Computed values

formula	space group	system	method	remark	result	experiment
TaHf2Se6	R-3, No. 148	nanosheet, 3-layer slab	r²SCAN+D3(BJ)	-	cleaving energy 0.41 J/m²	-
NbO	-	(110)-oriented film, around 10 angstroms thick, outermost niobium swapped out for tungsten	DFT-PBEsol	-	mean NN distance 1.992 angstrom; thickness between the outermost atoms 8.549 angstrom; distance from a substituted site to the nearest host atom in the film 1.940 angstrom	-
NbSi3C4	Pm	Ge substituting for C (site 1 of 8), 1 in 16	DFT (r2SCAN)	-	DOS within ~0.4 eV of EF 0.191 states/eV per atom	-
PtMnTe4	P2/m, No. 10	-	DFT-PBEsol	-	DOS within ~0.4 eV of EF 0.548 states/eV per atom; spin polarization near the Fermi level -33.46 %; largest single-site spin moment (m_max) 2.496 Bohr magnetons	-
YRhGe	Pnma	neutral Ge-on-Rh antisite, 24-atom cell	hybrid DFT (HSE06)	-	DOS within ~0.4 eV of EF 0.408 states/eV per atom	-
hexagonal antiperovskite Ba3NaN	-	neutral nitrogen vacancy (V(N)), 30-atom supercell, referenced to the pure elements	DFT (r2SCAN)	doubtful: two programs disagree under PBEsol	defect formation energy 2.46 eV	-
Rb2NiBr5	I4mm	(100) surface, 18.6 Å film	r²SCAN+rVV10	-	net spin moment 0.12 μB per atom	-
TbC3O6H3	R3m	-	BEEF-vdW	-	DOS within ~0.4 eV of EF 0.289 states/eV per atom; spin polarization near the Fermi level -100 %; largest single-site spin moment (m_max) 5.794 Bohr magnetons	ordered moment = 8.86 μB (for Tb, 1.5 K, neutron powder diffraction in a 3 T field)
Zn2ZrMg	-	(110)-oriented film, ~12 Å thick	hybrid DFT (HSE06)	-	computed VBM–CBM gap 0.00 eV	-
RbCrVCl6	P312	-	HSE12s	doubtful	average electron effective mass 6.32 m₀	-
Mo3Ta3C4N2	P2, No. 3	-	DFT (r2SCAN)	-	atomic volume 10.7 Å3/atom	-
pyrite-type ZnSe2	-	-	DFT-PBEsol	-	double refraction (ne − no) 0.000	-
CaSrSi4	P-3m1, No. 164	calcium-site sodium (Na(Ca)), site fraction 1/4	vdW-DF-C09	-	substitution energy 1.54 eV	-
Ga3Au4La2Sb	P-4m2, No. 115	neutral antisite gallium on the gold sublattice (Ga(Au)) (site 2 of 3), 30-atom supercell, referenced to the pure elements	DFT (r2SCAN)	-	defect formation energy 0.09 eV	-
Cd3Mg3S4Te2	P3m1, No. 156	neutral cadmium vacancy (V(Cd)) (next to 1 S and 3 Te), 48-atom supercell, referenced to the pure elements	DFT-PBEsol	doubtful	defect formation energy 1.61 eV	-
Al3RhMg2	R-3m, No. 166	rhodium-site gold (Au(Rh)), site fraction 1/4	hybrid DFT (HSE06)	doubtful	substitution energy 1.78 eV	-
Sn2Co4ScGe4	I-42m, No. 121	(001) surface plane, slab thickness = 8.3 Å	DFT (r2SCAN)	-	electron work function 4.90 eV	-
Zn2SrGe2	P4/nmm, No. 129	-	r²SCAN+SOC	-	DOS within ~0.2 eV of EF 0.218 states/eV per atom	-
AgYbGe	P-62m, No. 189	-	MACE-MPA-0 (machine-learned potential)	-	B0 61 GPa	-
ZrCu2Tl2S4	C2/m, No. 12	neutral sulfur vacancy (V(S)) (3-fold site), 27-atom supercell, referenced to the pure elements	hybrid DFT (HSE06)	doubtful: it includes the strain energy of another functional's geometry	defect formation energy 3.22 eV	-
Zn2Si3O8	C2/m	neutral O vacancy (next to 1 Si), 39-atom cell	hybrid DFT (HSE06)	-	maximum change in position of a host atom 0.462 angstrom	-
ZnAuNi2	P4/mmm, No. 123	-	DFT-PBEsol	-	DOS within ~0.4 eV of EF 1.015 states/eV per atom; spin polarization near the Fermi level -27.38 %; largest single-site spin moment (m_max) 0.263 Bohr magnetons	-
tetragonal CdCu2GeSe4	-	germanium-site lead (Pb(Ge)), site fraction 1/8	DFT (r2SCAN)	-	substitution energy 0.42 eV	-
AuSn2Sb	R3m	neutral Sn vacancy (site 1 of 2), 28-atom cell, from the pure elements	DFT (r2SCAN)	doubtful	defect formation energy 0.37 eV	-
MoW3Si8	P4/mmm, No. 123	neutral tungsten vacancy (V(W)) (site 1 of 2), 48-atom supercell	rev-vdW-DF2	-	DOS within ~0.4 eV of EF 0.172 states/eV per atom	-
Al2Ta5TiC4	P-3m1, No. 164	tantalum-site zirconium (Zr(Ta)) (site 2 of 3), site fraction 1/20	DFT (r2SCAN)	-	unit cell dimension a 3.098 angstrom; lattice parameter c 19.00 angstrom; doped-site bond distance d_avg, averaged over the 3 nearest neighbours 2.256 angstrom; relative change in mean atomic volume 0.815 %	-
ZnRh4La2Ge3	P-4m2, No. 115	neutral antisite rhodium on the germanium sublattice (Rh(Ge)) (4-fold site), 30-atom supercell	r²SCAN+SOC	-	DOS within ~0.4 eV of EF 0.545 states/eV per atom	-
TlLaSe2	R-3m, No. 166	neutral lanthanum vacancy (V(La)), 28-atom supercell, referenced to the pure elements	MACE-MPA-0 (machine-learned potential)	-	defect formation energy 6.91 eV	-
Mg8Ca	I4/mmm, No. 139	-	DFT-PBEsol	-	DOS within ~0.4 eV of EF 0.490 states/eV per atom	-
Pt6Sr2BSb	R-3m, No. 166	boron-site phosphorus (P(B)), site fraction 1/4	HISS	-	DOS within ~0.4 eV of EF 0.311 states/eV per atom	-
BeNaP	P4/nmm, No. 129	-	PET-OMat-S (machine-learned potential)	-	atomic volume 15.9 Å3/atom	-
AlSb	P4_2/mnm, No. 136	(001) surface plane, slab thickness = 10.9 Å	r²SCAN+D3(BJ)	-	surface formation energy 0.65 J/m²	-